{"compound": "Fe2BP3O12", "space_group": "P63/m", "method": "BLYP", "remark": "in its own antiferromagnetic order", "net magnetic moment [μB per atom]": 0.0}
{"compound": "hcp thulium", "space_group": "No. 194", "method": "HSEsol", "remark": "4f moments left out", "net magnetic moment [μB per atom]": 0.6, "measured": "saturation moment per atom = 7.14 μB"}
{"compound": "orthorhombic La-4310", "space_group": "No. 64", "method": "PBE+U", "net magnetic moment [μB per atom]": 0.2}
{"compound": "CuAl2-type iron hemiboride", "method": "r²SCAN", "net magnetic moment [μB per atom]": 1.5, "measured": "saturation moment per atom = 1.28 μB (Al2Cu type, bulk magnetic measurements)"}
{"compound": "FeB-type LaSi", "space_group": "Pnma", "method": "AM05", "net magnetic moment [μB per atom]": 0.0}
{"compound": "orthorhombic LaFeO3", "space_group": "Pnma", "method": "r2SCAN+D3", "remark": "in its own antiferromagnetic order", "net magnetic moment [μB per atom]": 0.0, "measured": "saturation moment per atom = 0.0088 μB (orthorhombic perovskite, single crystal, in a saturating field, weak ferromagnetic moment of canted antiferromagnet, bulk)"}
{"compound": "lacunar spinel GaV4Se8", "space_group": "F-43m", "method": "MS2", "net magnetic moment [μB per atom]": 0.4, "measured": "GaV4Se8 (rhombohedral distorted lacunar spinel, R3m): saturation moment per atom = 0.06538 μB (1.8 K, SQUID magnetometry)"}
{"compound": "YCo3B2", "space_group": "No. 191", "method": "PBE+D3", "net magnetic moment [μB per atom]": 0.0}
{"compound": "inverse spinel cobalt ferrite", "space_group": "No. 74", "method": "r²SCAN", "net magnetic moment [μB per atom]": 0.4, "measured": "CoFe2O4 (spinel, Fd-3m): saturation moment per atom = 0.529 μB"}
{"compound": "Ba2Cu3O4Cl2", "space_group": "No. 139", "method": "HSE06+D3", "net magnetic moment [μB per atom]": 0.1}
{"compound": "Heusler Ni2MnSn", "space_group": "No. 225", "method": "LAK", "net magnetic moment [μB per atom]": 1.2, "measured": "saturation moment per atom = 1.012 μB (saturation magnetisation)"}
{"compound": "kamiokite (Fe2Mo3O8)", "method": "rev-vdW-DF2", "remark": "in its own antiferromagnetic order", "net magnetic moment [μB per atom]": 0.0}
{"compound": "delafossite copper(I) ferrite", "method": "r²SCAN", "remark": "in its own antiferromagnetic order", "net magnetic moment [μB per atom]": 0.0, "measured": "saturation moment per atom = 1.25 μB (delafossite, rhombohedral, powder, in a saturating field, 8 K, pulsed-field magnetization)"}
{"compound": "tetragonal spinel zinc manganese oxide", "method": "PBE", "remark": "in its own antiferromagnetic order", "net magnetic moment [μB per atom]": 0.0}
{"compound": "Eu3Sb4S9", "space_group": "No. 62", "method": "LDA", "net magnetic moment [μB per atom]": 1.3}
{"compound": "molybdenum(III) sulfide", "space_group": "No. 11", "method": "r²SCAN", "net magnetic moment [μB per atom]": 0.0}
{"compound": "LiCrGe2O6 pyroxene", "method": "HSEsol", "net magnetic moment [μB per atom]": 0.3}
{"compound": "monoclinic TaNi3", "method": "BEEF-vdW", "net magnetic moment [μB per atom]": 0.0}
{"compound": "orthorhombic YFO", "space_group": "No. 62", "method": "PBE+U", "remark": "in its own antiferromagnetic order", "net magnetic moment [μB per atom]": 0.0}
{"compound": "wolframite-type MnMoO4", "space_group": "P2/c", "method": "PBE+D3", "remark": "D3 may have made this false; in its own antiferromagnetic order", "net magnetic moment [μB per atom]": 0.0}
{"compound": "monazite-type europium orthophosphate", "method": "revPBE", "net magnetic moment [μB per atom]": 1.0}
{"compound": "thortveitite-type Mn2P2O7", "space_group": "C2/m", "method": "r2SCANh", "remark": "in its own antiferromagnetic order", "net magnetic moment [μB per atom]": 0.0}
{"compound": "triiron phosphide", "space_group": "No. 82", "method": "LDA", "net magnetic moment [μB per atom]": 1.1, "measured": "saturation moment per atom = 1.44 μB (saturation, extrapolated)"}
{"compound": "BaV6O11", "space_group": "P63/mmc", "method": "AM05", "remark": "in its own antiferromagnetic order", "net magnetic moment [μB per atom]": 0.0}